First-principles data

1. calciotantite (CaTa4O11): PBE0 computed widest gap near the Fermi level 5.945 eV, computed gap between filled and empty levels 5.945 eV [experiment: band gap 4.4 eV (powder)]
2. SrY2Te4 (space group Cmcm), Se substituting for Te (next to 4 Y), 1 in 16: PBEsol computed widest gap near the Fermi level 0.275 eV, computed gap between filled and empty levels 0.275 eV
3. triclinic Sc4Al4SO11 (space group P1), middle pair: RS-DDH computed widest gap near the Fermi level 5.848 eV, computed gap between filled and empty levels 5.848 eV
4. monoclinic ordered Mg0.125Cd0.5Zn0.375S (space group Pm), V_S^× (site 3 of 8), 32-atom cell: DD-r²SCANH computed widest gap near the Fermi level 2.748 eV, computed gap between filled and empty levels 2.748 eV
5. Mg2Cd6S3Se5 (space group Cm): PBE0-1/3 computed widest gap near the Fermi level 3.214 eV, computed gap between filled and empty levels 3.214 eV
6. orthorhombic Al6AsSb5 (space group Pmm2): r²SCAN computed widest gap near the Fermi level 1.197 eV, computed gap between filled and empty levels 1.197 eV
7. β-RbCO2, S_O (site 1 of 2), 1 in 16: HSE06 computed widest gap near the Fermi level 3.768 eV, computed gap between filled and empty levels 3.768 eV
8. tetragonal ordered CdS0.5Se0.5 (space group I-42d): HSE06 computed widest gap near the Fermi level 1.744 eV, computed gap between filled and empty levels 1.744 eV
9. rhombohedral In2Al5P3As4 (space group R3m): GLLB-SC computed widest gap near the Fermi level 2.284 eV, computed gap between filled and empty levels 2.284 eV
10. triclinic CdAl2S3Se (space group P1), P_Se, 1 in 5: HSE06 computed widest gap near the Fermi level 2.193 eV, computed gap between filled and empty levels 2.193 eV, net spin moment of the cell 1 μB, largest spin moment on one atom 0.480 μB
11. monoclinic Ni2VPO7 (space group Cm), Vac_O^× (site 3 of 5), 33-atom cell: DSH computed widest gap near the Fermi level 2.824 eV, computed gap between filled and empty levels 2.824 eV, net spin moment of the cell 12 μB, largest spin moment on one atom 1.848 μB
12. monoclinic ordered Sc0.375In0.375Ga0.25N (space group C2/m), V_In^× (site 1 of 2), 48-atom cell: HISS computed widest gap near the Fermi level 1.441 eV, computed gap between filled and empty levels 0.000 eV, net spin moment of the cell 3 μB, largest spin moment on one atom 0.674 μB
13. tetragonal TaP (space group I4_1md), Nb_Ta, 25% Nb: B3PW91 (remark: doubtful) computed widest gap near the Fermi level 0.390 eV, computed gap between filled and empty levels 0.390 eV [experiment: undoped TaP (I41md): band gap 0 eV (metallic, no gap)]
14. ZrSn3S8 (space group P3m1), Pb substituting for Sn (site 3 of 3), 11.1% Pb: rVV10 computed widest gap near the Fermi level 0.601 eV, computed gap between filled and empty levels 0.601 eV
15. trigonal ZnO (space group P3m1): PBEsol+SOC computed widest gap near the Fermi level 0.627 eV, computed gap between filled and empty levels 0.627 eV [experiment: ZnO (hexagonal, P63mc): band gap 3.3 eV]
16. alpha-V2O5 (space group Pmmn), As_V, 1 in 8: HSE06 (remark: doubtful: it relaxed to a cell whose proportions differ from the given one's by over 8%) computed widest gap near the Fermi level 2.896 eV, computed gap between filled and empty levels 2.896 eV [experiment: undoped V2O5 (Pmmn): band gap 2.1 eV]
17. monoclinic BaSrSiO4 (space group P2_1/m), V_O^× (site 1 of 3), 28-atom cell: HSE06 computed widest gap near the Fermi level 3.833 eV, computed gap between filled and empty levels 3.833 eV
18. monoclinic Pb6S4SeTe (space group Cm), V_Pb^× (next to 5 S), 36-atom cell: LDA computed widest gap near the Fermi level 0.736 eV, computed gap between filled and empty levels 0.000 eV
19. Rb2VAs2 (space group Ibam), Ta substituting for V, 1 in 6: HSE06 computed widest gap near the Fermi level 0.485 eV, computed gap between filled and empty levels 0.485 eV, net spin moment of the cell 6 μB, largest spin moment on one atom 1.948 μB
20. monoclinic GeS2 (space group Pc): r²SCAN computed widest gap near the Fermi level 2.827 eV, computed gap between filled and empty levels 2.827 eV [experiment: GeS2 (phase not stated): band gap 3.4 eV]
21. wurtzite-kesterite Cu2ZnSiS4: r²SCAN0 computed widest gap near the Fermi level 4.053 eV, computed gap between filled and empty levels 4.053 eV [experiment: Cu2ZnSiS4 (orthorhombic, wurtzite-derived, Pmn21): band gap 3.04 eV]
22. rhombohedral KNa2ScI6 (space group R3): r²SCAN computed widest gap near the Fermi level 2.850 eV, computed gap between filled and empty levels 2.850 eV
23. CaO: revTPSS computed widest gap near the Fermi level 3.736 eV, computed gap between filled and empty levels 3.736 eV [experiment: band gap 7.0 eV (NaCl type, approximate value)]
24. trigonal In6Te2Se3S (space group P3m1): PBE0 computed widest gap near the Fermi level 1.602 eV, computed gap between filled and empty levels 1.602 eV
25. orthorhombic Hf2Pt2AlSb (space group Fdd2), Sb_Al^×, 24-atom cell: r²SCAN+rVV10 computed widest gap near the Fermi level 1.095 eV, computed gap between filled and empty levels 0.000 eV
26. perovskite CdSnO3, Se_O (3-fold site), 8.33% Se: GW (G0W0 from PBE) computed widest gap near the Fermi level 0.941 eV, computed gap between filled and empty levels 0.941 eV [experiment: undoped CdSnO3 (Pnma): band gap 3.0 eV (powder)]
27. monoclinic ordered CsBr0.6I0.4 (space group C2/m), S_I, 1 in 6: PBEsol computed widest gap near the Fermi level 3.059 eV, computed gap between filled and empty levels 0.275 eV
28. Ba4SbSe2Br (space group I4/mmm): HSE06 computed widest gap near the Fermi level 1.033 eV, computed gap between filled and empty levels 1.033 eV
29. orthorhombic AgAlSSe (space group I2_12_12_1), Ge_Al, 1 in 8: LDA computed widest gap near the Fermi level 0.714 eV, computed gap between filled and empty levels 0.000 eV
30. cubic PtNiC6N6 (space group Fm-3m), C_N^×, 28-atom cell: HSE06 (remark: doubtful) computed widest gap near the Fermi level 1.817 eV
31. rhombohedral In6AlN7 (space group R3m): r²SCAN0 computed widest gap near the Fermi level 1.749 eV, computed gap between filled and empty levels 1.749 eV
32. monoclinic ScNiF5 (space group C2/c), Ni_Sc^×, 28-atom cell: HSE06 (remark: not the ground state) computed widest gap near the Fermi level 4.396 eV, computed gap between filled and empty levels 0.000 eV, net spin moment of the cell 11 μB, largest spin moment on one atom 1.942 μB